First-principles data

Q: What does r2SCAN meta-GGA give for K3TaO8 in I-42m?
A: The V/N is 15.0 Å³ per atom.

Task: estimate the r2SCAN+D3(BJ) result for gold(I) bromide (AuBr) in Fm$\bar{3}$m.
Answer: V/N 23.5 Å³ per atom
Experiment gives AuBr (I41/amd) a volume of 27.85 Å³/atom (diffraction).

Task: estimate the LAK result for lanarkite (Pb$_{2}$SO$_{5}$).
Answer: V/N 15.9 Å³ per atom
When it is measured, the volume is 15.61 Å³/atom (diffraction).

Task: estimate the PW91 result for Ba$_{2}$ZrTiO$_{6}$ in P4/mmm (at 6 gigapascals).
Answer: V/N 13.7 Å³ per atom